DFT results

When KAlMo2O8 (#164) is calculated with HSE06@PBE, the calculated electronic band gap is 5.8 eV.

We ran HSEsol on the (100) NaZnP surface (#129) (10.0 Å film) and found that its calculated electronic band gap is 1.3 eV.

When the (100) CsInSe3 surface (#14) (8.0 Å film) is calculated with HSE06@PBE, the calculated electronic band gap is 2.8 eV.

When the (11-20) InGaAsBi surface (#160) (8.8 Å film) is calculated with GGA-PBEsol, the calculated electronic band gap is 0.6 eV.

We ran r²SCAN+rVV10 on a freestanding sheet of ordered W0.5Mo0.5Se2 (#51) (4 layers) and found that its calculated electronic band gap is 1.0 eV. Experimentally, W0.5Mo0.5Se2 (monolayer, P63/mmc) has an optical gap of 1.57 eV (monolayer, 300 K, photoluminescence).

We ran r²SCAN on a freestanding sheet of CdGeSe3 (#160) (1 layer) and found that its calculated electronic band gap is 0.0 eV.

When the (100) surface of FeGa3 (P42/mnm) (12.4 Å film) is calculated with GGA-PBEsol (remark: doubtful), the calculated electronic band gap is 0.0 eV.

We ran GGA-PBE on ordered Ge0.5Sn0.5HfO4 (#115) and found that its calculated electronic band gap is 4.0 eV.

When a freestanding sheet of In3Se2S is calculated with HSE06@PBE, the calculated electronic band gap is 2.2 eV.

We ran revPBE on a slab model of the (111) surface of Ag3Au (about 9 Å thick, with Sb for the outermost Au) and found that its calculated electronic band gap is 0.0 eV.

When chalcopyrite CdSiAs2 (I-42d) is calculated with r²SCAN, the calculated electronic band gap is 1.1 eV. In the lab, it shows a band gap of 1.55 eV.

When AlIn2BN4 (#8) is calculated with GGA-PBE, the calculated electronic band gap is 0.6 eV.